| compound | symmetry | method | V/N [Å3/atom] | expt. |
|---|---|---|---|---|
| Ag2RhF6 | P42/mnm | r2SCAN | 14.8 | - |
| titanyl sulfate (TiO(SO4)) | C2/c, No. 15 | r2SCAN | 12.0 | TiO(SO4) (Pnma): volume 12.95 Å³/atom (298 K, diffraction) |
| BaTa2O6 | Pmma | r2SCAN | 14.1 | - |
| lithium iron nitride (Li3FeN2) | Ibam, No. 72 | r2SCAN | 9.2 | - |
| Na2PdC2 | P-3m1, No. 164 | r2SCAN | 17.9 | - |
| Na2CuAs | Cmcm, No. 63 | r2SCAN | 20.7 | - |
| rhombohedral lanthanum nickel manganite | - | r2SCAN+U | 11.6 | - |
| YZrN2 | R-3m | r2SCAN | 13.2 | - |
| KInTe2 | I4/mcm, No. 140 | r2SCAN+rVV10 | 33.9 | volume 33.78 Å³/atom (296 K, diffraction) |
| barium manganese niobate (Ba3MnNb2O9) | P-3m1, No. 164 | r2SCAN+U | 14.1 | volume 13.93 Å³/atom (diffraction) |
| SrBiO3 | R3, No. 146 | r2SCAN | 16.4 | SrBiO3 (P21/c): volume 15.38 Å³/atom (diffraction) |
| neodymium bromide (NdBr3) | Cmcm, No. 63 | r2SCAN+rVV10 | 29.8 | - |